Calculations on CsPuCl5 [C2/c] with r2SCAN+rVV10 yield an electron density of states mass of 15 m_e, an effective density of conduction states at 300 K of 1.4e+21 per cm³, a distance to the next conduction band of its spin of 0.00 eV, a distance to the conduction bottom of the other spin of 1.00 eV, a hole mass of 3.6 m_e and a hole density of states mass of 2.7 m_e.
With r2SCAN+U, we obtain for MnFe3(PO4)4 [Pc] a largest spin moment within a sphere of 3.97 μB, a mean spin splitting in the top 1 eV of filled states of 0.009 eV, a mean spin splitting in the bottom 1 eV of empty states of 0.002 eV and a best other order less best altermagnet of 0.2 meV per magnetic atom.
Calculations on C6H8N10O10 [P-1] with r2SCAN+rVV10 yield an elastic constant (C44) of 11.7 GPa, an elastic constant (C55) of 20.6 GPa, an elastic constant (C66) of 16.9 GPa, an elastic constant (C14) of -9.8 GPa, an elastic constant (C15) of -17.1 GPa and an elastic constant (C16) of 16.9 GPa.
With DFT (r2SCAN), we obtain for ordered YNi2As1.5P0.5 [P-4m2] a volume of 15.5 Å³ per atom.
With DFT (r2SCAN), we obtain for MgNbRh2 [I4/mmm] a states at the Fermi level of 0.36 per eV per atom.
Calculations on NiBr2 [R-3m] with hybrid DFT (HSE06) yield a calculated band gap of 3.41 eV. As measured, it has a band gap of 3.5 eV (single crystal, 100 K, photoconductivity).
Calculations on Ba3EuBr8 [I4/mmm] with hybrid DFT (HSE06) yield a calculated band gap of 3.76 eV.
With r2SCAN + spin-orbit coupling, we obtain for C6H6CdN4 [P-1] a r2SCAN gap with the coupling of 4.76 eV.